First-principles data

[DFT-LDA] Ca3Zr2Nb2N8 [C2, no. 5]: magnetization M = 0.0 μB/atom
[r2SCAN meta-GGA] FeCoP4 [P2_1/c, no. 14] (remark: the magnetic order is undecided): magnetization M = 0.0 μB/atom
[r2SCAN meta-GGA] PrGaGe [I41md], (101) surface: surface energy σ = 1.0 J/m^2
[r²SCAN energies of spin-polarised determinants] NV⁻ colour centre in diamond with one Si atom in the back position: energy of the S = 0 state relative to the S = 1 state = 0.25 eV
[r²SCAN+rVV10] Rh4H3 [Pm-3m, no. 221]: D_calc = 11.06 g cm⁻³, formation energy ΔE_cp relative to the most competing phases = 72 meV/atom, atomization energy per atom = 4.27 eV/atom, N(E_F) = 0.62 per eV per atom
[HSE06 hybrid DFT] Ba5Nb2O10 [Cmc2_1, no. 36]: computed energy gap = 4.2 eV
[DFT (PBE)] CsIr2AsP [I4mm, no. 107]: D_calc = 8.70 g cm⁻³, formation energy ΔE_cp relative to the most competing phases = -8 meV/atom, atomization energy per atom = 4.93 eV/atom, N(E_F) = 0.26 per eV per atom
[r2SCAN meta-GGA] Ca2NdNbO6 [R3]: D_calc = 4.94 g cm⁻³, formation energy ΔE_cp relative to the most competing phases = 21 meV/atom
[DFT (PBE)] CsAu2Ge2 [I4/mmm, no. 139], (001) slab (remark: perhaps lowered by a distortion): surface energy σ = 0.2 J/m^2
[r2SCAN meta-GGA] hexagonal triberyllium dinitride: enthalpy of formation = -1.2 eV/atom; vs experiment: formation enthalpy -136.5 kcal/mol (β, hexagonal, 298 K)
[r2SCAN meta-GGA] NaHf4Os3Au2 [P4/mmm, no. 123], (001) slab: surface energy σ = 0.6 J/m^2
[r2SCAN meta-GGA] Ac4Sb3 [I-43d, no. 220], (211) slab: surface energy σ = 0.8 J/m^2
[HSE06 hybrid DFT] TlAgI2 [I4/mcm, no. 140]: computed minimum direct band gap = 2.02 eV
[r2SCAN meta-GGA] Hf2OsIr2Pt3 [C2/m, no. 12]: magnetization M = 0.0 μB/atom
[r2SCAN meta-GGA] MgPtAu [Pnma, no. 62]: magnetization M = 0.0 μB/atom
[r²SCAN+rVV10] TlAg6Te4 [I4/mmm, no. 139]: magnetization M = 0.0 μB/atom
[HSE06+D3] ScZnAsO [R-3m, no. 166]: magnetization M = 0.0 μB/atom
[r2SCAN meta-GGA] AcPtP [P2_13, no. 198], (111) slab (remark: may be polar): surface energy σ = 1.1 J/m^2
[VASP (PBEsol with hybrid band edges)] 10^17.4 cm⁻³ Be-doped GaAs from growth at 800 °C and anion share 0.5 (remark: in holes, at the solubility limit): log10 of the doping limit per cubic centimeter = 19.95
[r²SCAN+rVV10] SrCCl [P-3m1], (0001) surface: E_vac − E_VBM = 3.5 eV
[r2SCAN meta-GGA] Mg2TiTa3O12 [Cmm2, no. 35], (010) slab: surface energy σ = 0.8 J/m^2
[optB86b-vdW] 6R-tantalum(IV) selenide: sliding barrier ΔE_slide = 2.60 meV/Å^2, sliding energy barrier (higher value if there are two interlayer gaps) = 3.32 meV/Å^2
[DFT (PBE)] PdIn [Pm-3m, no. 221]: enthalpy of formation = -0.5 eV/atom; vs experiment: formation enthalpy -122.8 kJ/mol (powder, 320 K, liquid-tin solution calorimetry)
[our DFT code (PBEsol)] Cu: the Cu(111) surface with 2 Si and 2 H added, structure 7c9593: energy relative to the initial configuration = -0.26 eV
[r2SCAN meta-GGA] ZrIrGe [Pnma, no. 62], no spin: V/N = 17 Å3/atom
[r2SCAN meta-GGA] Cs2ZnO2 [I4/mmm, no. 139]: clamped-ion permittivity ε_∞ computed with the r2SCAN functional = 3.02
[r²SCAN+rVV10] BC2N [Amm2], (010) surface: E_vac − E_VBM = 4.6 eV
[r²SCAN+rVV10] Eu2PI [R-3m, no. 166]: enthalpy of formation = -1.7 eV/atom
[VASP and PySCF (embedded CASSCF)] Cr³⁺-doped Rb2NaGaF6 at 5 GPa: position of the ²E level = 2.442 eV, ⁴T_2g ← ⁴A_2g absorption maximum = 1.871 eV, ΔE_Stokes of ⁴T_2 = 0.295 eV, E_em = 1.577 eV
[r²SCAN+rVV10] AlAc4Te3 [Pm-3m], (100) surface: surface energy σ = 0.6 J/m^2
[r2SCAN meta-GGA] Cu2Al3 [P-3m1, no. 164], (01-12) slab: vacuum work function = 4.6 eV
[HSE06 hybrid DFT] HgAl2S4 [Fd-3m]: computed energy gap = 2.4 eV